Computed values

InAsAlN3 [P21] | GGA-PBEsol | direction-averaged hole mass mh (harmonic mean): 1.630 mₑ
orthorhombic NbRhCoAg [Pmmm, #47] | GGA-PBEsol | calculated bandgap: 0.00 eV
Hg2AuBi [F-43m], at 1.5 GPa | GGA-PBE | density of states within about 0.2 eV of the Fermi energy: 0.526 states/eV per atom | mean carrier speed at the Fermi energy: 7.871 10⁵ m/s
cubic perovskite PbSnO3 [Pm-3m] | HSE06@PBE | calculated bandgap: 3.08 eV; vs lab value: PbSnO3 (Fd-3m): band gap 2.8 eV (powder, UV-vis diffuse reflectance)
cubic WSe₃ [Pm3̄m, #221] | GGA-PBEsol | density of states within about 0.2 eV of the Fermi energy: 0.685 states/eV per atom | mean carrier speed at the Fermi energy: 5.985 10⁵ m/s | GH: 31.59 GPa | polycrystalline Young's modulus (Hill): 84.21 GPa | elastic constant C11: 188.7 GPa | elastic constant C12: 31.54 GPa
orthorhombic La₂InPbSi₂ [Imm2, #44] | GGA-PBEsol | theoretical density: 6.984 g/cm^3 | mean nearest-neighbor separation: 2.820 Å | a-axis lattice constant: 4.248 Å | length of lattice vector b: 4.314 Å | c: 17.02 Å | average nearest-neighbor distance at the 3-coordinate In site: 2.578 Å
La2Sb [I4/mmm], +1.6% biaxial strain in the (001) plane, other dimensions held | PET-OMAD-S (machine-learned potential) | strain energy per atom: 5.175 meV atom⁻¹ | half-trace of the in-plane stress tensor (compression negative): 1.590 GPa
YGa2BN4 [P3m1], on the lattice of ScGa2BN4 | r²SCAN | calculated bandgap: 2.27 eV
GePbCSn [P3m1] | GGA-PBEsol | volume: 22.0 A^3/atom
Sr2TiNbO6 [P4/mmm], +1% biaxial strain in the (001) plane | WC | calculated bandgap: 0.00 eV
trigonal K₃Cl₂Br [P3m1, #156] | GGA-PBEsol | calculated bandgap: 4.25 eV
rhombohedral CoCu [R3̄m, #166] | GGA-PBEsol | density of states within about 0.2 eV of the Fermi energy: 0.995 states/eV per atom | mean carrier speed at the Fermi energy: 3.395 10⁵ m/s | spin polarisation near the Fermi level: -65.56 % | highest spin moment of any atom: 1.566 μB